DFT results

DFT (r2SCAN) run on Sc₆SSe₄Te₄, isolated sheet finished: energy of formation = -1.68 eV per atom
PET-OMat-S (machine-learned potential) run on AgCuAs₂Te₂ (space group Pmn2₁, No. 31) finished: volume = 27.5 Å³ per atom
DFT-LDA run on WMoS₄, isolated sheet, uniaxially strained in-plane by -0.75%, normal to a shortest lattice vector finished: electron affinity = 4.38 eV
DFT (PBEsol) run on Ca₂YTaF₁₂ (space group C222, No. 21) finished: energy of formation = -3.71 eV per atom
DFT-LDA run on Lu₂GaScS₆ (space group P6̄m2, No. 187) finished: energy of formation = -1.63 eV per atom
DFT-LDA run on NaH (space group Fm-3m) finished: volume = 12.9 Å³ per atom [lab value: volume = 14.53 Å³/atom (diffraction)]
PBE+D3(BJ) run on BiSbSeTe₂ (space group Cm, No. 8), +3% (001) biaxial strain finished: energy relative to the unstrained cell = 8.719 meV/atom, mean in-plane stress, positive in tension = 1.431 GPa
DFT-LDA run on CaF2-type NiSi₂ finished: lowest optical phonon at the zone centre (negative if imaginary) = 312.4 cm⁻¹
HSE06@PBE run on LaBiAl2O6 (space group R32) finished: theoretical band gap = 3.86 eV
SevenNet-l3i5 (machine-learned potential) run on RbLaHf₂S₆ (space group P4/mmm, No. 123) finished: volume = 24.4 Å³ per atom
DFT (PBEsol) run on GaVO₄ (space group Cmmm, No. 65) finished: lattice constant a = 6.287 Å, lattice constant b = 6.583 Å, lattice constant c = 2.852 Å, density = 5.196 g/cm³, mean distance to the nearest neighbour = 1.874 Å, shortest distance from O to its first shell of neighbours = 1.854 Å
DFT (PBE) run on WNbS₄ (space group P6̄m2, No. 187), using the WVS₄ cell parameters finished: density of states within about 0.2 eV of the Fermi level = 0.404 states/eV per atom
PET-MAD-S 1.6 (machine-learned potential) run on SbBP₂ (space group P3m1, No. 156) finished: shear modulus (Hill average) = 20.55 GPa, Young's modulus (Hill average) = 55.68 GPa, elastic constant C11 = 173.7 GPa, elastic constant C12 = 37.96 GPa, elastic constant C13 = 14.50 GPa, elastic constant C33 = 111.5 GPa
CHGNet 0.3.0 (machine-learned potential) run on bcc Zr (remark: doubtful: the cell is unstable against strain in DFT) finished: shear modulus (Hill average) = 11.73 GPa, Young's modulus (Hill average) = 33.79 GPa, Poisson's ratio (Hill average) = 0.440, longitudinal speed of sound in a polycrystal = 4.076 km/s, transverse speed of sound in a polycrystal = 1.334 km/s, elastic Debye temperature = 159.0 K [lab value: Debye temperature = 212 K (bcc, approximate value); Zr (P63/mmc): shear modulus = 32.8 GPa, transverse speed of sound = 2.3 km/s; Zr (hcp, P63/mmc): Young's modulus = 96 GPa; Zr (hexagonal, P63/mmc): longitudinal speed of sound = 4.65 km/s (298 K); Zr (α, hcp, P63/mmc): Poisson's ratio = 0.33 (polycrystal)]
DFT-LDA run on SnGeSeTe (space group P4mm) finished: lowest optical phonon at the zone centre (negative if imaginary) = 29.92 cm⁻¹
DFT (PBEsol) run on Hg6PAs3 (space group R-3m) finished: density = 9.393 g/cm³, mean distance to the nearest neighbour = 2.690 Å, lattice constant a = 8.732 Å, lattice constant c = 11.72 Å, mean distance from the Hg site to its 4 nearest neighbours = 2.768 Å
DFT (r2SCAN) run on WMoO₆ (space group Cmmm, No. 65) (remark: doubtful) finished: hole mass (harmonic mean over directions) = 1.872 m_e
WC run on MgFe₂O₄ (space group I4₁/amd, No. 141), under uniaxial strain of -1.6% in the [100] direction finished: net moment = 0.00 μB per atom [lab value: unstrained MgFe2O4 (spinel, Fd-3m): saturation moment per atom = 0.157 μB (0 K)]
DFT-LDA run on BaSrTe₂O₆ (space group Pm, No. 6), +1% (001) biaxial strain finished: lattice constant a = 4.347 Å, lattice constant b = 5.903 Å, lattice constant c = 6.804 Å, density = 5.705 g/cm³, mean distance to the nearest neighbour = 2.038 Å, shortest distance from O to its first shell of neighbours = 1.879 Å
DFT (r2SCAN) run on OsO3 (space group Pm-3m) finished: Poisson's ratio (Hill average) = 0.288, longitudinal speed of sound in a polycrystal = 7.480 km/s, transverse speed of sound in a polycrystal = 4.084 km/s, elastic Debye temperature = 577.2 K
r2SCAN+D3(BJ) run on Sn₂S₃Se (space group P2₁/m, No. 11), -2.25% (001) biaxial strain finished: theoretical band gap = 0.98 eV
DFT-LDA run on HfP2S6 (space group Fdd2) finished: hole mass (harmonic mean over directions) = 1.457 m_e
DFT (r2SCAN) run on Ni₃Al₂ (space group P4/mmm, No. 123), +2.25% (001) biaxial strain (remark: doubtful) finished: largest spin moment on one atom = 0.503 μB
GFN1-xTB (tight binding) run on SnSi4Ge5 (space group I-4m2), +3% biaxial strain in the (001) plane, other dimensions held (remark: doubtful: the gap is so narrow that the bands may be inverted) finished: mean electron mass = 0.20 electron masses